DFT results

When BMo (P2<sub>1</sub>/m) is calculated with DFT-r2SCAN, the E<sub>f</sub> is -0.5 eV per atom. In experiments on BMo (phase not stated), the formation enthalpy is -21 kcal/mol (298 K). We ran DFT-r2SCAN on In<sub>3</sub>LiMg<sub>2</sub>Na<sub>2</sub> (P-4m2) and found that its rigidity modulus is 18 GPa and its elastic modulus (E) is 46 GPa. When BHf<sub>2</sub>O<sub>8</sub>P (I-4m2) (temperature: 300) is calculated with DFT-r2SCAN, the lattice thermal conductivity along the c axis at 300 K (BTE, r2SCAN) is 20.89 W/mK. We ran DFT-r2SCAN on Cs<sub>4</sub>Hf<sub>3</sub>O<sub>9</sub> (P2<sub>1</sub>/m) and found that its magnetic moment per atom is 0.0 μ_B/atom. We ran r2SCAN+rVV10 with the gap of HSE06, with independent particles on Cl<sub>20</sub>S<sub>30</sub>Sn<sub>20</sub>Te<sub>9</sub> (P1) (gap: HSE06, wavelength: 193, period: 100, width: 30, height: 150) and found that its 193 nm refractive index (RI) of the film is 2.25 and its imaginary refractive index k of the film at 193 nm is 1.56. We ran DFT-r2SCAN on Be<sub>2</sub>C<sub>4</sub>Ti<sub>3</sub> (R-3m) and found that its V/N is 9 Å3/atom. We ran r2SCAN+rVV10 on CuPdSe2Cl (Pnma) (temperature: 300) and found that its lattice thermal conductivity along the c axis at 300 K (BTE, r2SCAN) is 4.81 W/mK. When the AsClO(201) surface (P2<sub>1</sub>2<sub>1</sub>2<sub>1</sub>) is calculated with r2SCAN+rVV10, the specific surface energy is 0.2 J/m². We ran PBEsol, with the gap widened to HSE06's on Be<sub>3</sub>P<sub>2</sub> (P2<sub>1</sub>3) (carriers: electrons) and found that its high-frequency dielectric constant with the band gap corrected to the HSE06 value is 10.6 and its static permittivity ε<sub>s</sub> (HSE06-corrected band gap) is 17.5. When O<sub>3</sub>PbSn (P6<sub>3</sub>mc) (temperature: 300) is calculated with Boltzmann equation in PET-MAD, on a structure that the potential relaxed and DFT didn't, the average lattice thermal conductivity at 300 K from the Boltzmann transport equation with a machine-learned potential is 5.71 W/mK, the BTE-calculated κ<sub>latt</sub> in the direction of easiest heat flow at 300 K (ML interatomic potential) is 11.77 W/mK, the MLIP-BTE phonon thermal conductivity at 300 K, minimised over all directions is 2.69 W/mK, the κ<sub>ph</sub> anisotropy ratio (max/min, 300 K, MLFF + BTE) is 4.38, the direction-averaged LTC in the isotopically pure limit at 300 K (MLP-based phonon BTE) is 5.81 W/mK and the average phonon linewidth as a percentage of frequency at 300 K from a BTE calculation with a machine learning potential (MLP) is 3.04 %. When the FrNb<sub>3</sub>O<sub>8</sub>(100) surface (P2<sub>1</sub>/m) is calculated with DFT-r2SCAN, the specific surface energy is 0.1 J/m². We ran DFT-r2SCAN on the cubic H<sub>2</sub>Zr(331) surface and found that its work function Φ is 3.2 eV. We ran DFT-r2SCAN on the (110) surface of Mo6OsGe (Pm-3) and found that its specific surface energy is 2.9 J/m². When CdP<sub>2</sub> (P4<sub>3</sub>2<sub>1</sub>2) is calculated with r2SCAN+rVV10, the rigidity modulus is 35 GPa and the elastic modulus (E) is 90 GPa. When BaI2 (Pa-3) (temperature: 600, bands: hse06, doping: 21) is calculated with Boltzmann transport at a constant relaxation time (r2SCAN's bands fitted to HSE06's, with spin-orbit coupling), the S (p-type, 10²¹ cm⁻³, 600 K, constant τ) is 121 uV/K, the inertial (conductivity) effective mass at 10²¹ holes/cm³ and 600 K is 3.44 m_e, the Fermi surface complexity factor at a hole concentration of 10²¹ cm⁻³ and 600 K is 0.5, the maximum p-type power factor at 600 K (τ = 10 fs) is 13.8 μW/(cm K²), the p-type PF_max (best axis, 600 K, τ = 10 fs) is 13.8 μW/(cm K²) and the best-to-worst-axis S²σ ratio at 600 K, at the hole concentration that maximizes the best-axis S²σ is 1.0. When wurtzite HgS is calculated with r2SCAN+rVV10, the rigidity modulus is 13 GPa and the elastic modulus (E) is 37 GPa. We ran DFT-r2SCAN on FLi (remark: without LO-TO splitting) and found that its highest phonon wavenumber at q = 0 (without LO–TO splitting) is 319 1/cm. Experiment gives FLi (Fm-3m) a highest zone-centre phonon of 305.2 cm⁻¹. When La2NiO4 (I4/mmm) (temperature: 300) is calculated with Boltzmann equation in PET-MAD, on a structure that the potential relaxed and DFT didn't, the average lattice thermal conductivity at 300 K from the Boltzmann transport equation with a machine-learned potential is 6.43 W/mK, the BTE-calculated κ<sub>latt</sub> in the direction of easiest heat flow at 300 K (ML interatomic potential) is 8.55 W/mK, the MLIP-BTE phonon thermal conductivity at 300 K, minimised over all directions is 2.19 W/mK, the κ<sub>ph</sub> anisotropy ratio (max/min, 300 K, MLFF + BTE) is 3.90, the direction-averaged LTC in the isotopically pure limit at 300 K (MLP-based phonon BTE) is 6.47 W/mK and the average phonon linewidth as a percentage of frequency at 300 K from a BTE calculation with a machine learning potential (MLP) is 3.45 %. We ran DFT-PBEsol on Al<sub>3</sub>Cu (P4/mmm) and found that its computed VBM–CBM gap is 0.0 eV. When O<sub>4</sub>RhSb (I4<sub>1</sub>md) is calculated with DFT-HSE06, the computed direct band gap is 2.15 eV. When Cr2O3 (R-3c) (wavelength: 193) is calculated with HSE06 with independent particles, at long wavelengths, the long-wavelength refractive index (HSE06-IPA) is 2.19 and the long-wavelength birefringence in the independent-particle approximation with HSE06 bands is 0.019. When it is measured, the refractive index is 2.5 (eskolaite, approximate value). When the B<sub>12</sub>U(111) surface (Fm-3m) is calculated with DFT-r2SCAN, the specific surface energy is 3.2 J/m². When BeAl2C2 (P-4m2) is calculated with DFT-r2SCAN, the ρ is 2.82 g/cm^3, the energy relative to competing phases is 131 meV/atom and the cohesive energy per atom is 5.36 eV per atom. We ran DFT-HSE06 on CdHf<sub>2</sub>N<sub>4</sub>Zn (R3m) and found that its computed direct band gap is 1.73 eV.